Simulation summary

With SevenNet-0 (machine-learned potential), we obtain for MoN (molybdenum mononitride) in #194 a volume of 10.2 Å³/atom. Measurements on MoN (P63mc) find a volume of 10.01 Å³/atom (diffraction). Calculations on ZrMo<sub>2</sub>VSi<sub>4</sub> in #25 with r²SCAN yield a volume of 15.0 Å³/atom. With r²SCAN, we obtain for Cd<sub>2</sub>Hg<sub>3</sub>Te<sub>5</sub> in #160 ((0001) in-plane biaxial strain of -2%) a volume of 34.6 Å³/atom. With r²SCAN+D3(BJ), we obtain for VReS3Te in P3m1 (on the lattice of MoReS3Te) a lowest optical phonon at the zone centre (negative if imaginary) of 26.02 cm⁻¹. Calculations on Mg<sub>4</sub>TeS<sub>2</sub>Se in #25 with optB88-vdW yield a bulk modulus of 48 GPa. With CHGNet 0.3.0+D3(BJ) (machine-learned potential), we obtain for As<sub>2</sub>SSe<sub>2</sub> in #166 ((0001) in-plane biaxial strain of +3%) (remark: without LO-TO splitting) a top optical phonon of 232 cm-1. Calculations on ZrTiSi4 in C2/m with HSE yield a density of states within about 0.2 eV of the Fermi level of 0.387 states/eV per atom. With r²SCAN, we obtain for MgOF in #12 an energy of formation of -2.75 eV/atom.